Formula & Symmetry & System & Method & Remark & Result & lab value \\
\hline
La2NiO4 & Cmce & P substituting for O (next to 2 Ni), 6.25% P & HSE06 & - & mean density of states in a window of roughly ±0.4 eV centred on E$_{F}$ 0.001 states/eV per atom; total spin moment m$_{s}$ of the cell 5 μ_B; maximum site-projected spin moment 1.717 μ_B & - \\
Cu3SbSe4 & I-42m & V substituting for Sb, 1 in 4 & HSE06 & - & mean density of states in a window of roughly ±0.4 eV centred on E$_{F}$ 0.061 states/eV per atom & - \\
Ti$_{3}$Mo$_{4}$RuN$_{8}$ & Cm, #8 & neutral N vacancy defect (site 3 of 8), periodic cell with 32 atoms & r²SCAN & - & mean density of states in a window of roughly ±0.4 eV centred on E$_{F}$ 0.384 states/eV per atom & - \\
L12 Pd$_{3}$Sn & - & Sn-site Ga, 1 out of 8 & LDA & doubtful: it includes the strain energy of another functional's geometry & substitution energy E$_{sub}$ 0.33 eV & - \\
alpha-MoO3 & Pnma & Ge substituting for Mo, 25% Ge & rVV10 & - & total spin moment m$_{s}$ of the cell 2 μ_B; maximum site-projected spin moment 0.926 μ_B & - \\
SrGa6 & P4/mmm & - & r²SCAN & - & unit cell dimension a 4.334 angstrom; cell length c 7.772 angstrom & - \\
Ti$_{2}$Mn$_{2}$Ir$_{2}$AlGe & P$\bar{4}$m2, #115 & neutral Ge vacancy defect, periodic cell with 32 atoms & r²SCAN & - & average outward movement of the atoms coordinating the defect site -0.106 angstrom; maximum host-atom displacement 0.162 angstrom & - \\
Mn$_{3}$N$_{2}$ & I4/mmm, #139 & N-site S, 1 out of 10 & r²SCAN & not the ground state & mean density of states in a window of roughly ±0.4 eV centred on E$_{F}$ 0.573 states/eV per atom; spin polarization ratio near the Fermi energy -11.30 %; total spin moment m$_{s}$ of the cell 40.47 μ_B; maximum site-projected spin moment 3.269 μ_B & - \\
SrMg$_{4}$(001) slab & I4/m, #87 & t$_{film}$ = 10.6 Å & vdW-DF-cx & doubtful: it includes the strain energy of another functional's geometry & surface energy γ 0.79 J/m² & - \\
K2NbCl6 & P4/mnc & - & rev-vdW-DF2 & - & mean density of states in a window of roughly ±0.4 eV centred on E$_{F}$ 0.799 states/eV per atom & - \\
Cd$_{5}$HgS$_{3}$Se$_{3}$ & Cm, #8 & - & r²SCAN & - & mean atomic volume 27.3 Å^3/atom & - \\
CdGa$_{4}$O$_{7}$ & C2/c, #15 & neutral Ga vacancy defect (site 2 of 2), 24-atom simulation cell, with respect to the elemental phases & HSE06 & - & E$_{f}$ 10.06 eV & - \\
RbNaS & P4/nmm & (100) surface, 11.6 Å film & WC & doubtful: it includes the strain energy of another functional's geometry & surface energy γ 0.37 J/m² & - \\
Nb3In & Pm-3n & Zn substituting for Nb, 1 in 24 & HSE12 & - & mean density of states in a window of roughly ±0.4 eV centred on E$_{F}$ 0.743 states/eV per atom & - \\
Bi$_{2}$Te$_{3}$ & R3m, #160 & atomically thin sheet, 3-layer stack & HISS & - & calculated band gap 1.04 eV & Bi2Te3 (R-3m): band gap 0.1 eV (film, 2 layers, Scanning tunnelling spectroscopy) \\
Mg2VO4 & Fd-3m & - & LDA & - & mean density of states in a window of roughly ±0.4 eV centred on E$_{F}$ 0.378 states/eV per atom; spin polarization ratio near the Fermi energy 97.53 %; maximum site-projected spin moment 0.921 μ_B & - \\
Fe$_{4}$CoGa$_{2}$ & R$\bar{3}$m, #166 & - & PBEsol & - & mean density of states in a window of roughly ±0.4 eV centred on E$_{F}$ 0.883 states/eV per atom; spin polarization ratio near the Fermi energy -5.39 %; maximum site-projected spin moment 2.172 μ_B & - \\
MnCo$_{2}$Al & - & (110)-oriented film, ~10 Å thick, outermost Al replaced by Si & PBEsol & - & net magnetic moment μ 1.11 μB/atom & - \\
TiCrP$_{8}$ & C2, #5 & - & AM05 & doubtful: it includes the strain energy of another functional's geometry & mixing enthalpy with respect to C2/c CrP$_{4}$ and C2/c TiP$_{4}$ 26.36 meV atom⁻¹ & - \\
LaRuSn$_{3}$ & I4mm, #107 & - & r²SCAN+SOC & - & mean atomic volume 25.2 Å^3/atom & LaRuSn3 (Pm-3n): volume 23.34 Å³/atom (diffraction) \\
CaPdGe$_{2}$ & Cmcm, #63 & - & PBEsol & - & calculated band gap 0.00 eV & - \\
Fr$_{2}$ScAgCl$_{6}$(110) slab & Fm$\bar{3}$m, #225 & t$_{film}$ = 7.3 Å & HSE06 & - & calculated band gap 4.76 eV & - \\
KCuHfS$_{3}$ & Cmcm, #63 & - & HSE06 & - & mean atomic volume 21.5 Å^3/atom & - \\
CaRh$_{3}$O$_{4}$ & Pm$\bar{3}$n, #223 & O-site N, 1 out of 16 & HSEsol & - & mean density of states in a window of roughly ±0.4 eV centred on E$_{F}$ 0.369 states/eV per atom & - \\